Calculated properties

* hexagonal LuRu3B2 (P6/mmm), +1.5% biaxial strain in the (0001) plane: DFT (PBEsol) atomic volume 12.9 Å³ per atom; vs measured: unstrained LuRu3B2 (P6/mmm): volume 12.88 Å³/atom (diffraction)
* orthorhombic CuSiO3 (Pmn2_1), at 1.5 GPa: DFT (LDA) electronic density of states near the Fermi level (within about 0.2 eV) 0.332 states/eV per atom
* rhombohedral ScZnAlO4 (R3m): vdW-DF-cx CBM effective mass 0.41 m0
* NaCl-type TbN: DFT (r2SCAN) (remark: doubtful) electronic density of states near the Fermi level (within about 0.2 eV) 0.397 states/eV per atom, spin polarization P close to the Fermi level -81.45 %
* HfZrTi2Se8 (Pm): DFT (PBE) calculated density 6.181 g/cm3, average distance from each atom to its closest neighbor 2.633 Å, unit-cell parameter a 6.843 Å, lattice parameter b 3.866 Å, c-axis lattice parameter 10.64 Å, angle β between the conventional lattice vectors a and c 107.9 degrees
* PbSnSTe (P4/mmm), at 2 GPa: DFT (r2SCAN) calculated band-gap energy 0.00 eV
* trigonal Cu2ZrSb2 (P-3m1): DFT (LDA) electronic density of states near the Fermi level (within about 0.2 eV) 0.371 states/eV per atom
* tetragonal CuAgCl2 (P-4m2): MACE-MPA-0 (machine-learned potential) (remark: without LO-TO splitting) maximum zone-center phonon frequency (no LO-TO splitting) 207 cm^-1
* CoNiSi4 (P4/mmm), +2% uniaxial strain along [001]: DFT (r2SCAN) electronic density of states near the Fermi level (within about 0.2 eV) 0.189 states/eV per atom
* spinel Sn3N4, at 3 GPa: DFT (r2SCAN) CBM effective mass 0.13 m0
* 19H-SiC (P3m1), -1.5% biaxial strain in the (0001) plane: PET-MAD-S 1.6+D3(BJ) (machine-learned potential) atomic volume 10.0 Å³ per atom; vs measured: unstrained SiC (P3m1): volume 10.34 Å³/atom (diffraction)
* Mg3CdF8 (Cmcm): DFT (PBEsol) ΔEf -3.19 eV per atom
* rhombohedral VNbCSi (R3m), -0.5% biaxial strain in the (0001) plane: DFT (r2SCAN) electronic density of states near the Fermi level (within about 0.2 eV) 0.901 states/eV per atom, average band velocity magnitude at EF 3.506 10⁵ m/s
* trigonal GaYN2 (P3m1): SevenNet-0+D3(BJ) (machine-learned potential) (remark: doubtful: it relaxed to a cell whose proportions differ from the given one's by over 8%) ΔEf -0.94 eV per atom
* trigonal W4S5Se3 (P3m1), -3% biaxial strain in the (0001) plane: MACE-MPA-0+D3(BJ) (machine-learned potential) atomic volume 17.9 Å³ per atom
* rhombohedral LiAgF2 (R-3m), -2% uniaxial strain along [1-100]: DFT (PBEsol) calculated band-gap energy 1.73 eV